Simulation summary

| compound | symmetry | case | measured | theory | remark | result |
|---|---|---|---|---|---|---|
| orthorhombic GeS | Pnma | - | band gap = 1.65 eV (orthorhombic, direct) | HSE06@PBE | - | calculated bandgap energy 1.6 eV |
| Cu3Sn | P63/mmc | neutral vacancy on the copper sublattice (V_Cu), 24 atoms per supercell | - | PBEsol | - | near-Fermi-level density of states (DOS, window half-width ≈ 0.4 eV) 0.285 states/eV per atom |
| Mo4S3Te5 | Pm | As substituting for S (site 1 of 3), 1 in 6 | - | rev-vdW-DF2 | - | lattice parameter a 5.859 Å; unit-cell parameter b 3.422 Å; cell length c 13.67 Å; average nearest-neighbor distance at the 3-coordinate dopant site 2.558 Å; volumetric strain based on volume per atom -0.367 % |
| InSbSTe2 | R3m | sheet, 1-layer slab | - | r²SCAN+rVV10 | doubtful | CBM depth below vacuum 5.3 eV |
| Li4NH | I41/a | (110) surface, 5.1 Å film | - | PBE+D2 | - | calculated bandgap energy 1.6 eV |
| MgZnTe2 | P3m1 | (11-20) surface, 4.4 Å film | - | HSE06@PBE | - | ionization potential 6.3 eV |
| (10-10)-oriented CdS surface | P63/mmc | 13.2 Å thin film | bulk CdS (hexagonal, P63mc): band gap = 2.42 eV | HSE06@PBE | - | calculated lowest direct bandgap 1.272 eV |
| (010)-oriented TiMo2 surface | P21/m | 4.4 Å thin film | - | PBE | doubtful: it includes the strain energy of another functional's geometry | surface energy σ 2.6 J/m^2 |
| BN | Fmm2 | sheet, 2 monolayers | BN (hexagonal (layered), P63/mmc): smallest direct gap = 6.42 eV (film, 300 K, photocurrent excitation spectroscopy) | HSE06 | - | calculated lowest direct bandgap 5.753 eV |
| HfRh3 | Pm-3m | - | - | PBE | - | near-Fermi-level density of states (DOS, window half-width ≈ 0.2 eV) 0.900 states/eV per atom; mean carrier speed at the Fermi energy 4.225 10⁵ m/s |
| (11-20)-oriented LiCrSSe surface | R3m | 7.2 Å thin film | - | AM05 | - | maximum site-projected spin moment 2.706 Bohr magnetons |
| (0001)-oriented β-Ge3N4 surface | P63/m | 7.7 Å thin film | - | PBE0@PBE | - | ionization potential 7.2 eV |